First-principles data

* Si2SnGe in P-4m2: DFT-PBEsol elastic constant C44 55.58 GPa, Poisson's ratio (Hill average) 0.233, Vickers hardness (empirical estimate) 6.821 GPa, longitudinal speed of sound in a polycrystal 5.503 km/s, transverse speed of sound in a polycrystal 3.249 km/s, elastic Debye temperature 371.5 K
* TiMoN2 in P3m1, +1.2% biaxial strain in the (0001) plane: PET-OMat-S (machine-learned potential) energy relative to the unstrained cell 4.205 meV/atom, mean in-plane stress, positive in tension 5.322 GPa
* ZrTi₂GeO₈ in P2, no. 3: GLLB-SC computed smallest direct gap 4.943 eV
* ordered GaP₀.₄As₀.₆ in Cm, no. 8, +3% uniaxial deformation along [100]: HSE06@PBE computed band gap 1.5 eV; vs experiment: unstrained GaP0.4As0.6 (alloy, F-43m): band gap = 1.91 eV (300 K)
* MgSnCSe in R3m, no. 160: DFT (LDA) shear modulus (Hill average) 13.29 GPa, Young's modulus (Hill average) 36.76 GPa, elastic constant C11 92.40 GPa, elastic constant C12 46.73 GPa, elastic constant C13 24.54 GPa, elastic constant C33 95.05 GPa
* ordered GaSe₀.₇₅S₀.₂₅, nanosheet: DFT-PBE (remark: doubtful) ionization energy 5.9 eV
* D023 ZrAl3 in I4/mmm, at 2.5 GPa: DFT (r2SCAN) density of states within about 0.2 eV of the Fermi level 0.250 states/eV per atom, melting point 2015 K; vs experiment: ZrAl3 (I4/mmm) at ambient pressure: melting point = 1853 K
* GaAl₃AsSb₃ in Cm, no. 8: DFT-PBEsol volume 28 Å³/atom
* Pb3CdSSe3 in R3m: mBJ mean electron effective mass 0.20 m_e
* AgInCr₂O₈ in I-4, no. 82: optB88-vdW (remark: doubtful) computed band gap 0.4 eV
* InAlP2 in P-4m2: DFT-PBEsol computed band gap 1.5 eV; vs experiment: Al0.5In0.5P (alloy, F-43m): smallest direct gap = 2.69 eV (film, 5 K)
* Cu₂GaAlO₄ in P-3m1, no. 164, +1% uniaxial deformation along [11-20]: GW (G0W0 from PBE) computed band gap 2.5 eV; vs experiment: unstrained CuAl0.5Ga0.5O2 (alloy, R-3m): band gap = 2.84 eV (optical absorption)
* WNi in P4/mmm, no. 123, +0.8% (001) biaxial strain: DFT (r2SCAN) lattice constant a 2.675 Å, lattice constant c 3.696 Å, density 15.23 g/cm³, mean distance to the nearest neighbour 2.645 Å, shortest distance from Ni to its first shell of neighbours 2.645 Å, longest distance from Ni to its first shell of neighbours 2.675 Å
* CdZrO₃ (cadmium zirconate) in R3c, no. 161, +3% uniaxial deformation along [1-100]: DFT-PBEsol mean electron effective mass 0.41 m_e
* ordered Ge₀.₆₂₅Si₀.₃₇₅ in P3m1, no. 156, under biaxial strain of +1.5% in the (0001) plane, other dimensions fixed: GFN1-xTB (tight binding) lowest optical phonon at the zone centre (negative if imaginary) 48.67 cm⁻¹
* PSe in P-3m1, +1.5% uniaxial strain along [11-20]: PBE+D3(BJ) energy relative to the unstrained cell 1.398 meV/atom, uniaxial stress, positive in tension 1.586 GPa